Simulation summary

TaNbO2N2 (No. 12) was studied in evGW0, where its theoretical band gap equals 3.2 eV.

Within r2SCAN meta-GGA, EuIr2As2 (P4/nmm) is found to have a theoretical band gap of 0.0 eV.

Within r2SCAN meta-GGA, Ta4GaSi (No. 97) is found to have a theoretical band gap of 0.0 eV.

Within r2SCAN meta-GGA, Zr2Al (I4/mcm) is found to have a theoretical band gap of 0.0 eV. In the lab, Zr2Al (phase not stated) shows a band gap of 0 eV (metallic, no gap).

Hg3SiS2F6 (No. 164) was studied in an optimally tuned hybrid with spin-orbit coupling, where its theoretical band gap equals 5.3 eV.

Mg3MoO6 (No. 148) was studied in DD-r2SCANH with spin-orbit coupling, where its theoretical band gap equals 4.7 eV.

Within r2SCAN meta-GGA, ordered CdTe0.25S0.75 (No. 121) is found to have a theoretical band gap of 1.3 eV.

Within evGW0, wolframite-type ScTaO4 is found to have a theoretical band gap of 6.7 eV.

BaCdAsF (No. 129) was studied in HSE06 hybrid DFT, where its theoretical band gap equals 1.6 eV.

Within HSE06 hybrid DFT, Sr5Ga6O14 (No. 14) is found to have a theoretical band gap of 4.8 eV.

Within HSE06 hybrid DFT, LiSiSe2 (P-1) is found to have a theoretical band gap of 2.6 eV.

SrGeS3 (P21/c) was studied in r2SCAN+rVV10, where its theoretical band gap equals 2.6 eV.

Within r2SCAN meta-GGA, Y3HfN4 (No. 65) is found to have a theoretical band gap of 0.0 eV.

SrNi2As2 (No. 139) was studied in r2SCAN+rVV10, where its theoretical band gap equals 0.0 eV. Experimentally, SrNi2As2 (I4/mmm) has a band gap of 0 eV (a metal, no gap).

Within HSE06 hybrid DFT, chalcopyrite CdSiAs2 (I-42d) is found to have a theoretical band gap of 1.4 eV. As measured, it has a band gap of 1.55 eV (chalcopyrite, at Γ).

Within r2SCAN+rVV10, zinc-blende GaP (F-43m) is found to have a theoretical band gap of 1.8 eV. Experimentally, it has a band gap of 2.25 eV (zincblende, indirect).

Y2Ge2O7 (No. 14) was studied in DD-RSH-CAM with spin-orbit coupling, where its theoretical band gap equals 7.7 eV.

PbRe2O6 (No. 166) was studied in r2SCAN meta-GGA, where its theoretical band gap equals 0.0 eV.

Within r2SCAN+rVV10, Mg2ZnS3 (No. 36) is found to have a theoretical band gap of 3.7 eV.

Sr3(AsO4)2 (No. 166) was studied in DD-r2SCANH with spin-orbit coupling, where its theoretical band gap equals 8.0 eV.

Within HSE06 hybrid DFT, Zn4Se3S (P-43m) is found to have a theoretical band gap of 2.6 eV.

Within r2SCAN meta-GGA, Ba2YNbO6 (No. 225) is found to have a theoretical band gap of 3.5 eV. In the lab, Ba2YNbO6 (Fm-3m) shows a band gap of 3.8 eV (powder, diffuse reflectance).

Within DD-r2SCANH with spin-orbit coupling, Cu2GaAlSe4 (No. 82) is found to have a theoretical band gap of 1.8 eV. As measured, CuAl0.5Ga0.5Se2 (alloy) has a band gap of 2.21 eV (single crystal, 10 K, from A exciton series, wavelength-modulated reflectivity).

Sc2Fe3Si (No. 194) was studied in r2SCAN meta-GGA, where its theoretical band gap equals 0.0 eV.